tetragonal Cu₄CdZnSn₂S₈(001) surface in P4̄2m, terminated by a half layer of Cu, with 2 S and CdSn beneath, from the bulk band edges
functional: DFT (r2SCAN)
IP: 4.94 eV

orthorhombic Ba₃TaAs₃O(001) surface in Pnma, Ba₃As-terminated, with 2 As beneath, from the bulk band edges
functional: r²SCAN+rVV10
IP: 3.41 eV

monoclinic Ag₃SnP₇(100) surface in P2₁/m, Ag₂Sn-terminated, with 3 P beneath, from the bulk band edges
functional: DFT (r2SCAN)
IP: 4.97 eV

C12H16AgBF4N4O2 in P-4, (111) surface, ending in half a plane of H over 2 H, half a plane of C, CN (out of CH2N), H, C (out of CN) and H, from the bulk band edges
functional: hybrid DFT (HSE06)
IP: 7.56 eV

orthorhombic Sr₂ZnO₃(101) surface in Pnma, Zn-terminated, with O beneath, from the bulk band edges
functional: hybrid DFT (HSE06)
IP: 5.70 eV

cubic InGa₃Sb₄(210) surface in P4̄3m, terminated by a half layer of InGa, with Sb beneath, from the bulk band edges
functional: r²SCAN+rVV10
IP: 4.56 eV

ScCrF6 in Fm-3m, (100) surface, ending in F over ScCrF4, from the bulk band edges
functional: hybrid DFT (HSE06)
IP: 10.15 eV

TiO2(B) in C2/m, (110) surface, ending in O over O and Ti, from the bulk band edges
functional: hybrid DFT (HSE06)
IP: 8.51 eV
experiment: TiO2 (P42/mnm): ionisation energy 8 eV ((110) face)

monoclinic C₉H₄MnN₂O₄(102̄) surface in P2₁/c, OH-terminated, with H beneath, from the bulk band edges
functional: r²SCAN+rVV10
IP: 5.06 eV

orthorhombic Zn₂SnGeN₄(110) surface in Pmn2₁, GeN-terminated, with ZnN beneath, from the bulk band edges
functional: DFT (r2SCAN)
IP: 5.64 eV

orthorhombic BaSr₃O₄(010) surface in Cmmm, BaSrO₂-terminated, with Sr₂O₂ beneath, from the bulk band edges
functional: DFT (r2SCAN)
IP: 3.23 eV

cubic BaTe(100) surface in Pm3̄m, terminated by a half layer of Te, with Ba beneath, from the bulk band edges
functional: r²SCAN+rVV10
IP: 5.78 eV
experiment: BaTe (cubic, Fm-3m): ionisation energy 4.8 eV (298 K, photoelectric threshold)

Cu2C3N3H5I2 in P-1, (-111) surface, ending in HI over H, from the bulk band edges
functional: hybrid DFT (HSE06)
IP: 5.66 eV

chalcopyrite CuAlSe2 in I-42d, (110) surface, ending in CuAlSe2 over CuAlSe2, from the bulk band edges
functional: DFT (r2SCAN)
IP: 5.32 eV

Mg4Te3Se in P-4m2, (001) surface, ending in half a plane of Mg over Te, Mg and Se, from the bulk band edges
functional: r²SCAN+rVV10
IP: 7.10 eV

cubic spinel ZnAl₂S₄(311) surface, terminated by a half layer of Al, with 3 S beneath, from the bulk band edges
functional: hybrid DFT (HSE06)
IP: 7.22 eV